Calculated properties

[vdW-DF-C09] monteponite (cadmium oxide): formation energy per atom = -1.41 eV atom⁻¹; vs observed: formation enthalpy -258.2 kJ/mol (fcc, 298 K)
[PBE+D3(BJ)] SbVTe4 (space group P-6m2): formation energy per atom = -0.07 eV atom⁻¹
[LDA] rock-salt SnS (space group Fm-3m): formation energy per atom = -0.61 eV atom⁻¹; vs observed: SnS (Pnma): formation enthalpy -0.518 eV/atom (298 K)
[PBE] Dy2Ni3Si5 (space group Ibam): formation energy per atom = -0.80 eV atom⁻¹
[PBE+D3(BJ)] InGaTe2 (space group P3m1): formation energy per atom = -0.28 eV atom⁻¹
[MACE-MPA-0 (machine-learned potential)] ZnSnO2 (space group P4/nmm) (remark: doubtful: it includes the strain energy of another functional's geometry): formation energy per atom = -1.30 eV atom⁻¹
[PBE] C3Si5 (space group P3m1): formation energy per atom = 0.56 eV atom⁻¹
[LDA] WVS4 (space group P-6m2) (remark: doubtful: it includes the strain energy of another functional's geometry): formation energy per atom = -1.04 eV atom⁻¹
[PBEsol] ZrSiC2 (space group P3m1): formation energy per atom = -0.04 eV atom⁻¹
[PET-MAD-S 1.6 (machine-learned potential)] Li2InAlS4 (space group I-4): formation energy per atom = -1.33 eV atom⁻¹
[PET-OMat-S (machine-learned potential)] Ta3Nb4N7 (space group I4/mmm), ordered I4/mmm structure with 57% unlike-atom pairs: formation energy per atom = -0.98 eV atom⁻¹
[PET-OMat-S (machine-learned potential)] TaNbN2 (space group P-6m2): formation energy per atom = -1.09 eV atom⁻¹
[PBE] Zn2SSe (space group R-3m): formation energy per atom = -0.43 eV atom⁻¹
[PBE] B2 LuAu: formation energy per atom = -0.87 eV atom⁻¹
[rev-vdW-DF2] Sn3GeS4Se4 (space group P-3m1): formation energy per atom = -0.34 eV atom⁻¹
[LAK] RhRuAl2 (space group P4/mmm) (remark: doubtful: it includes the strain energy of another functional's geometry): formation energy per atom = -0.99 eV atom⁻¹
[PBEsol] Hf3VCN3 (space group I4mm) (remark: doubtful): formation energy per atom = -1.71 eV atom⁻¹
[PBE] Zr4CoPt15 (space group P4/mmm): formation energy per atom = -0.82 eV atom⁻¹
[PBEsol] Al8P7As (space group Pmm2): formation energy per atom = -0.56 eV atom⁻¹
[MACE-MPA-0 (machine-learned potential)] lanarkite (Pb2SO5): formation energy per atom = -1.57 eV atom⁻¹; vs observed: formation enthalpy -1.531 eV/atom (lanarkite, 298 K)
[LAK] L12 Pt3Sn (space group Pm-3m): formation energy per atom = -0.35 eV atom⁻¹; vs observed: formation enthalpy -200 kJ/mol (give or take 0.022, at 298 K, by direct calorimetry)
[SevenNet-l3i5 (machine-learned potential)] cubic SRO (remark: not the ground state): formation energy per atom = -1.73 eV atom⁻¹
[revPBE+D3(BJ)] Pb3C2Ge (space group P21) (remark: doubtful: it includes the strain energy of another functional's geometry): formation energy per atom = 1.16 eV atom⁻¹
[r2SCAN] Mo5B6 (space group Cmmm): formation energy per atom = -0.47 eV atom⁻¹